DFT results

With CHGNet 0.3.0 (machine-learned potential), we obtain for Ru2Cu3 [R-3m] (-1.5% biaxial strain in the (0001) plane, other dimensions held) an energy relative to the unstrained cell of 8.043 meV/atom and a mean in-plane stress, positive in tension of -7.335 GPa. With SCAN, we obtain for SrHfO3 [Amm2, orthorhombic] a calculated smallest direct gap of 4.609 eV. When SrHfO3 (Pnma) is measured, the band gap is 6.1 eV (film, spectroscopic ellipsometry). With MACE-MPA-0 (machine-learned potential), we obtain for 51R-SiC a volume of 10.6 Å³/atom. In experiments on it, the volume is 10.34 Å³/atom (51-layer polytype, diffraction). With DFT (PBEsol), we obtain for RbLaSn2O6 [I-42m] an energy of formation of -2.17 eV/atom. Calculations on Cu4ICl3 [P-43m] (-2% biaxial strain in the (111) plane) with DFT (r2SCAN) yield a lattice constant a of 5.498 Å, a density of 4.877 g/cm³, a mean distance to the nearest neighbour of 2.342 Å, a shortest distance from I to its first shell of neighbours of 2.541 Å, a longest distance from I to its first shell of neighbours of 2.567 Å and a strain normal to the (111) plane of 2.189 %. Calculations on Cu4In3AlO8 [P2/m, monoclinic] (under 2 GPa pressure) with WC yield a mean electron mass of 0.48 m_e. With DFT (PBE), we obtain for WIrO4 [P-6m2, hexagonal] a density of states within about 0.2 eV of the Fermi level of 0.955 states/eV per atom. Calculations on WMoSe4 [P-6m2, hexagonal] (biaxially strained by +2.4% in the (0001) plane) with GFN1-xTB (tight binding) yield a mean electron mass of 0.93 m_e.